| crystal | space group | measured | theory | cell volume per atom [A^3/atom] |
|---|---|---|---|---|
| antimony(III) oxide fluoride (SbOF) | C222, orthorhombic | SbOF (Pnma): volume 16.62 Å³/atom (diffraction) | DFT (PBE) | 14.7 |